C18H10F8 (P-1): calculated and measured properties

Volume: calculated: r²SCAN+rVV10 10.06 Å³/atom | measured: 10.60 Å³/atom (100 K, diffraction)